DFT results

Compound	Symmetry	Case	Theory	Calculated energy band gap [eV]	observed
YInO3	Pnma	-0.8% biaxial strain in the (010) plane	DFT (LDA)	2.7	unstrained YInO3 (P63cm): band gap = 3.8 eV (powder, diffuse reflectance edge)